DFT results

PET-OMat-S (machine-learned potential) run on Zn5HgTe6 in P3m1, #156 finished: volume = 30.7 Å³ per atom
DFT-PBEsol run on α-tellurium dioxide finished: lattice constant a = 4.822 Å, lattice constant c = 7.448 Å, density = 6.122 g/cm³, mean distance to the nearest neighbour = 1.918 Å, shortest distance from O to its first shell of neighbours = 1.918 Å, longest distance from O to its first shell of neighbours = 2.132 Å [experiment: a = 4.811, c = 7.613 Å (powder X-ray diffraction), density = 6 g/cm³ (α (paratellurite), single crystal)]